Simulation summary

VO (Cmcm) by r2SCAN+U => computed electronic band gap 2.44 eV
MgCoAlO4 (magnesium cobalt aluminum oxide) (No. 91) by r2SCAN+U => ρ_calc 4.38 g/cm^3, energy relative to the most stable decomposition products -5 meV atom⁻¹
intermetallic NaHg (No. 221) by r2SCAN+rVV10 => energy width ΔE of the transparent range above the lowest plasmon resonance 0.06 eV, width of the hyperbolic energy window 0.00 eV, metric chroma (C*) 65, perceptual lightness L* 97, redness (a*) -20, CIELAB yellow-blue coordinate b* 62
intermetallic Cu3Zn5Al3 (No. 160) by r2SCAN, from the Fermi surface => mean intraband plasma frequency 5.68 eV
F4O5Ta3 (No. 12) by r2SCAN => mean atomic volume 15.4 Å^3/atom
Al4Be6C11N4Si8 (No. 8) by r2SCAN => r2SCAN high-frequency relative permittivity 5.92
intermetallic Rh4AgIn5 (No. 156) by r2SCAN => mean atomic volume 18.9 Å^3/atom
Cd2CsLaS2Te2(01-12) (No. 166) by r2SCAN+rVV10 => specific surface energy 0.37 J m-2
Cu2SeSiTe2 (No. 36) by strained cells' stresses (r2SCAN) => input longitudinal modulus for the AMSET calculation 99 GPa
silicon diselenide (No. 164) by HSE06+D3 => mean atomic volume 20.1 Å^3/atom [observed: SiSe2 (Ibam): volume 28.28 Å³/atom (diffraction)]
ordered Ga0.5Al0.5Bi (No. 122) by r2SCAN+rVV10 => ρ_calc 6.73 g/cm^3, energy relative to the most stable decomposition products 19 meV atom⁻¹, E_coh per atom 2.95 eV per atom, electronic density of states at the Fermi level N(E_F) 0.00 per eV per atom
Zn2Mo3O8 (zinc molybdenum oxide) (No. 186), temperature: 300 by Boltzmann equation in r2SCAN+U => average lattice thermal conductivity at room temperature from the Boltzmann transport equation with r2SCAN+U 9.92 W/(m K), smallest eigenvalue of the κ_lat tensor (r2SCAN+U, T = 300 K) 7.07 W/(m K), κ_L,max/κ_L,min (r2SCAN+U, 300 K) 1.6, mode-averaged phonon linewidth normalized by frequency at room temperature in r2SCAN with a Hubbard U correction 1.3 %, κ_C/(κ_P + κ_C) at room temperature (r2SCAN+U phonon BTE) 3.00 %
Zr3BeB5 (zirconium beryllium boride) (No. 187) by r2SCAN => ρ_calc 5.80 g/cm^3, energy relative to the most stable decomposition products 42 meV atom⁻¹, E_coh per atom 6.66 eV per atom, electronic density of states at the Fermi level N(E_F) 0.22 per eV per atom
GeSn2Te3 (No. 62) by strained cells' levels (r2SCAN, without spin-orbit coupling) => electron deformation potential 3.6 eV
CsBaVO4 (P212121), temperature: 300 by r2SCAN => lattice contribution to the thermal conductivity at room temperature, maximized over direction (Boltzmann equation, r2SCAN functional) 1.00 W/(m K), isotopically pure average lattice thermal conductivity at room temperature (r2SCAN, BTE) 0.86 W/(m K), r2SCAN BTE 4ph share of heat-carrying phonon scattering at room temperature 15.7 %, thermal-conductivity-weighted median phonon mean free path at room temperature from r2SCAN BTE calculations 8.3 nm, r2SCAN phonon thermal conductivity in the a direction at room temperature from Boltzmann transport theory 0.74 W/(m K), lattice thermal conductivity along the b axis at room temperature (BTE, r2SCAN) 1.00 W/(m K)
B2Ba2O12Ta2Ti (No. 148) by r2SCANh (remark: without LO-TO splitting) => top zone-centre optical mode 1184 cm⁻¹
tin monosulfide (No. 198) by HSE06 => computed smallest direct band-gap energy E_g,dir 2.16 eV [observed: SnS (α, orthorhombic): smallest direct gap 1.3 eV]
ZnSb2 (zinc antimonide) (No. 14) by HSE06 => computed smallest direct band-gap energy E_g,dir 0.87 eV
S3SbSc (No. 11) by HSE06 => computed smallest direct band-gap energy E_g,dir 1.78 eV
Li3N (Pm-3m), temperature: 600, bands: hse06, doping: 21 by Boltzmann transport at a constant relaxation time (r2SCAN's bands fitted to HSE06's, with spin-orbit coupling) => p-type PF_max (600 K, τ = 10 fs) 41.6 μW/(cm K²), p-type PF_max (best axis, 600 K, τ = 10 fs) 41.6 μW/(cm K²), best-to-worst-axis S²σ ratio at 600 K, at the hole concentration that maximizes the best-axis S²σ 1.0
CuCoO2 (copper cobalt oxide) (No. 12) by r2SCAN+U => elastic shear modulus 61 GPa, tensile modulus 163 GPa
lithium ferrite (No. 212) by r2SCAN => heat of formation -1.77 eV per atom
intermetallic TlBi (No. 123) by r2SCAN+rVV10 => K_0 42 GPa
Rb2Mg3Te4 (rubidium magnesium telluride) (No. 72) by r2SCAN+rVV10 => ρ_calc 3.92 g/cm^3, energy relative to the most stable decomposition products -32 meV atom⁻¹, E_coh per atom 3.08 eV per atom